DFT results

formula  symmetry  system  method  remark  result  observed
trigonal HfMoCN  P3m1, #156  -  GGA-PBE  -  D(E) averaged from about 0.2 eV below to about 0.2 eV above E$_{F}$ 0.369 states/eV per atom; average Fermi velocity 3.503 10⁵ m/s  -
rock-salt tantalum carbide  Fm$\bar{3}$m, #225  -1.6% biaxial strain in the (001) plane  GGA-PBE  -  D(E) averaged from about 0.2 eV below to about 0.2 eV above E$_{F}$ 0.312 states/eV per atom; average Fermi velocity 9.591 10⁵ m/s; strain energy 15.21 meV/atom; half-trace of the in-plane stress tensor (compression negative) -13.84 GPa  -
tetragonal In$_{2}$BAs$_{3}$  I$\bar{4}$m2, #119  on the lattice of Ga2BAs3  GGA-PBEsol  doubtful  D(E) averaged from about 0.2 eV below to about 0.2 eV above E$_{F}$ 0.071 states/eV per atom  -
tetragonal TiTaRe$_{2}$  P4mm, #99  -  GGA-PBEsol  -  D(E) averaged from about 0.2 eV below to about 0.2 eV above E$_{F}$ 0.494 states/eV per atom; average Fermi velocity 5.546 10⁵ m/s; modulus of rigidity (Hill average) 112.5 GPa; isotropic Young's modulus in the Voigt–Reuss–Hill (VRH) scheme 295.1 GPa; elastic modulus C$_{11}$ 407.2 GPa; elastic modulus C$_{12}$ 198.9 GPa  -
cubic AuBiIn  F$\bar{4}$3m, #216  -  GGA-PBE  -  D(E) averaged from about 0.2 eV below to about 0.2 eV above E$_{F}$ 0.612 states/eV per atom; average Fermi velocity 7.994 10⁵ m/s  -
trigonal Ag$_{3}$Sn  P$\bar{3}$m1, #164  -  optB86b-vdW  -  D(E) averaged from about 0.2 eV below to about 0.2 eV above E$_{F}$ 0.299 states/eV per atom; average Fermi velocity 11.18 10⁵ m/s  -
B2 MgY  Pm-3m  +2.4% uniaxial strain along [110]  r2SCAN meta-GGA  -  D(E) averaged from about 0.2 eV below to about 0.2 eV above E$_{F}$ 1.123 states/eV per atom; average Fermi velocity 3.350 10⁵ m/s; strain energy 3.310 meV/atom; uniaxial stress σ (positive in tension) 1.663 GPa  -
trigonal RuIrAgMo  P3m1, #156  -  DFT-LDA  -  D(E) averaged from about 0.2 eV below to about 0.2 eV above E$_{F}$ 0.735 states/eV per atom; average Fermi velocity 4.886 10⁵ m/s  -
Cu3Au-type PtCu$_{3}$  -  +1.5% biaxial strain in the (111) plane, other dimensions held  DFT-LDA  -  D(E) averaged from about 0.2 eV below to about 0.2 eV above E$_{F}$ 0.458 states/eV per atom; average Fermi velocity 5.225 10⁵ m/s  -
tetragonal TiTaNb$_{2}$  P4mm, #99  -  GGA-PBEsol  -  D(E) averaged from about 0.2 eV below to about 0.2 eV above E$_{F}$ 1.613 states/eV per atom; average Fermi velocity 3.842 10⁵ m/s; isotropically averaged Drude plasma energy 7.030 eV; Drude plasma frequency for light polarized in the basal plane 7.240 eV; Drude ħω_p (c-axis component) 6.591 eV; bulk resistivity × MFP, directional mean 4.795 10⁻¹⁶ Ω m²  -
L12 Pt$_{3}$Sn  Pm$\bar{3}$m, #221  -  DFT-LDA  -  D(E) averaged from about 0.2 eV below to about 0.2 eV above E$_{F}$ 0.297 states/eV per atom; average Fermi velocity 3.162 10⁵ m/s  -
trigonal AgCu$_{2}$Al  P$\bar{3}$m1, #164  -  RPBE  -  D(E) averaged from about 0.2 eV below to about 0.2 eV above E$_{F}$ 0.284 states/eV per atom; average Fermi velocity 8.114 10⁵ m/s  -
tetragonal RhPtAgAl$_{3}$  P4mm, #99  on the lattice of RhPtNiAl3  r2SCAN meta-GGA  -  D(E) averaged from about 0.2 eV below to about 0.2 eV above E$_{F}$ 0.334 states/eV per atom  -
tetragonal TiSb$_{2}$ (titanium diantimonide)  I4/mcm, #140  +0.5% biaxial strain in the (001) plane  WC  doubtful  D(E) averaged from about 0.2 eV below to about 0.2 eV above E$_{F}$ 0.276 states/eV per atom  -
B2 ruthenium aluminide  -  +1.6% uniaxial strain along [110]  revPBE  -  D(E) averaged from about 0.2 eV below to about 0.2 eV above E$_{F}$ 0.826 states/eV per atom; average Fermi velocity 5.344 10⁵ m/s; isotropically averaged Drude plasma energy 7.545 eV; bulk resistivity × MFP, directional mean 5.724 10⁻¹⁶ Ω m²; strain energy 2.870 meV/atom; uniaxial stress σ (positive in tension) 4.304 GPa  -
trigonal TaMoC$_{2}$  P$\bar{3}$m1, #164  on the lattice of TaNbC2  DFT-LDA  -  D(E) averaged from about 0.2 eV below to about 0.2 eV above E$_{F}$ 0.601 states/eV per atom; average Fermi velocity 3.456 10⁵ m/s  -
face-centered cubic palladium  -  -2% biaxial strain in the (001) plane  r2SCAN meta-GGA  -  D(E) averaged from about 0.2 eV below to about 0.2 eV above E$_{F}$ 1.994 states/eV per atom; average Fermi velocity 2.994 10⁵ m/s; isotropically averaged Drude plasma energy 7.472 eV; Drude plasma frequency for light polarized in the basal plane 7.517 eV; Drude ħω_p (c-axis component) 7.382 eV; bulk resistivity × MFP, directional mean 4.170 10⁻¹⁶ Ω m²  unstrained Pd (Fm-3m): plasma energy 5.5 eV, plasma energy 5.46 eV (Drude fit by eye to infrared optical constants)
B2 AuZn  Pm-3m  -  GGA-PBEsol  -  D(E) averaged from about 0.2 eV below to about 0.2 eV above E$_{F}$ 0.232 states/eV per atom; modulus of rigidity (Hill average) 25.22 GPa; isotropic Young's modulus in the Voigt–Reuss–Hill (VRH) scheme 71.54 GPa; elastic modulus C$_{11}$ 153.3 GPa; elastic modulus C$_{12}$ 141.7 GPa; elastic modulus C$_{44}$ 59.17 GPa  C11 141.8 GPa (single crystal, ultrasonic pulse echo), C12 126.3 GPa (single crystal, ultrasonic pulse echo), C44 66.6 GPa (single crystal, 0 K, resonant ultrasound spectroscopy)
α-Sn  Fd-3m  -  WC+SOC  -  D(E) averaged from about 0.2 eV below to about 0.2 eV above E$_{F}$ 0.080 states/eV per atom  -
rutile-type osmium dioxide  -  -  DFT-LDA  -  D(E) averaged from about 0.2 eV below to about 0.2 eV above E$_{F}$ 0.482 states/eV per atom  -
rhombohedral AlNbC$_{2}$  R$\bar{3}$m, #166  -  PW91  -  D(E) averaged from about 0.2 eV below to about 0.2 eV above E$_{F}$ 0.181 states/eV per atom; average Fermi velocity 6.767 10⁵ m/s  -
face-centered cubic gold  -  -  r2SCAN meta-GGA  -  D(E) averaged from about 0.2 eV below to about 0.2 eV above E$_{F}$ 0.270 states/eV per atom; average Fermi velocity 14.27 10⁵ m/s; isotropically averaged Drude plasma energy 9.144 eV; bulk resistivity × MFP, directional mean 8.504 10⁻¹⁶ Ω m²  plasma energy 9.06 eV (Drude fit to measured dielectric function)
CrB-type CaSi  Cmcm  -  PBE+D3(BJ)  -  D(E) averaged from about 0.2 eV below to about 0.2 eV above E$_{F}$ 0.447 states/eV per atom; average Fermi velocity 3.464 10⁵ m/s  -
D022 niobium trialuminide  -  -2% uniaxial strain along [110]  GGA-PBE  -  D(E) averaged from about 0.2 eV below to about 0.2 eV above E$_{F}$ 0.133 states/eV per atom; strain energy 6.280 meV/atom; uniaxial stress σ (positive in tension) -6.414 GPa  -
body-centered cubic vanadium  -  -0.75% biaxial strain in the (110) plane  r2SCAN meta-GGA  -  D(E) averaged from about 0.2 eV below to about 0.2 eV above E$_{F}$ 1.657 states/eV per atom; average Fermi velocity 4.137 10⁵ m/s; isotropically averaged Drude plasma energy 8.247 eV; bulk resistivity × MFP, directional mean 3.486 10⁻¹⁶ Ω m²; strain energy 0.709 meV/atom; half-trace of the in-plane stress tensor (compression negative) -0.965 GPa  unstrained V (Im-3m): plasma energy 5.29 eV (from infrared Drude fit, optical)
rutile-type ruthenium dioxide  -  -  DFT-LDA  -  D(E) averaged from about 0.2 eV below to about 0.2 eV above E$_{F}$ 0.566 states/eV per atom  -
tetragonal HfZr$_{2}$N$_{3}$  I4/mmm, #139  -  LAK  -  D(E) averaged from about 0.2 eV below to about 0.2 eV above E$_{F}$ 0.295 states/eV per atom  -
tetragonal Hf$_{2}$Pd  I4/mmm, #139  -  WC  -  D(E) averaged from about 0.2 eV below to about 0.2 eV above E$_{F}$ 0.602 states/eV per atom; average Fermi velocity 4.785 10⁵ m/s  -
hcp yttrium  -  -  GGA-PBEsol  doubtful  D(E) averaged from about 0.2 eV below to about 0.2 eV above E$_{F}$ 1.946 states/eV per atom  -
PbTiSe3  P4mm  -  GGA-PBEsol  -  D(E) averaged from about 0.2 eV below to about 0.2 eV above E$_{F}$ 0.135 states/eV per atom  -
trigonal HfMoC  P3m1, #156  -  GGA-PBEsol  -  D(E) averaged from about 0.2 eV below to about 0.2 eV above E$_{F}$ 0.676 states/eV per atom; average Fermi velocity 2.202 10⁵ m/s; isotropically averaged Drude plasma energy 2.462 eV; Drude plasma frequency for light polarized in the basal plane 2.560 eV; Drude ħω_p (c-axis component) 2.256 eV; bulk resistivity × MFP, directional mean 18.39 10⁻¹⁶ Ω m²  -
P-Ti$_{3}$AlC  -  -  GGA-PBE  -  D(E) averaged from about 0.2 eV below to about 0.2 eV above E$_{F}$ 0.601 states/eV per atom  -